DFT results

Calculations on ReO3 [P4_2/mnm] with GGA-PBE yield a volume of 12 Å³ per atom. In experiments on ReO3 (Pm-3m), the volume is 13.02 Å³/atom (diffraction).
With r2SCAN+U, we obtain for FrMnF6 [Pbca] a volume of 18 Å³ per atom.